First-principles data

trigonal SbPbAsO6(11-20) slab (P312, trigonal), 5.2 Å film | HSE06@PBE | ionization energy 7.85 eV
antifluorite Mg2Sn (Fm-3m), (111) surface, 15.7 Å film | PBE | ionization energy 3.35 eV
trigonal CdH2O2 (P-3m1, trigonal), isolated sheet, 4 layers | optB88-vdW | ionization energy 4.50 eV
trigonal SiSSe (P3m1, trigonal), isolated sheet, 4 layers | HSE03 (remark: doubtful) | ionization energy 5.29 eV
3R-MoS2, isolated sheet, 1 layer | LDA | ionization energy 6.20 eV [lab value: MoS2 (2H monolayer, P63/mmc): ionisation energy = 6.02 eV (monolayer, UPS)]
rhombohedral ordered GaP0.5As0.5(11-20) slab (R3m, rhombohedral), 7.8 Å film | r2SCAN | ionization energy 5.37 eV
orthorhombic CsI3(010) slab (Pnma, orthorhombic), 6.8 Å film | PBE0@PBE | ionization energy 6.80 eV
ordered In0.5Ga0.5S0.5Te0.5, isolated sheet | HSE06 (remark: doubtful) | ionization energy 4.89 eV
orthorhombic ordered Ge0.5Sn0.5S0.5Te0.5 (Amm2, orthorhombic), isolated sheet, 1 layer | HSE06 (remark: doubtful) | ionization energy 4.51 eV
ZrO2, (100) film, about 9 Å thick | HSE06 | ionization energy 6.03 eV
monoclinic ordered In0.75Ga0.25Te (Pm, monoclinic), isolated sheet, 2 layers | PBE+D3(BJ) (remark: doubtful) | ionization energy 5.04 eV
α-cristobalite SiO2(001) slab, 7.1 Å film | PBE | ionization energy 8.09 eV [lab value: SiO2 (amorphous): ionisation energy = 9.4 eV]
2H-NbLiS2(11-20) slab, 6.7 Å film | LDA | ionization energy 4.15 eV
rhombohedral ordered K0.5Na0.5I(11-20) slab (R-3m, rhombohedral), 7.1 Å film | PBEsol | ionization energy 5.28 eV
trigonal PbBrI (P3m1, trigonal), isolated sheet, 2 layers | LDA (remark: doubtful) | ionization energy 6.83 eV
WMoS2Se2 (Pm), sheet, 1 layer | PBE+D3(BJ) | ionization energy 5.43 eV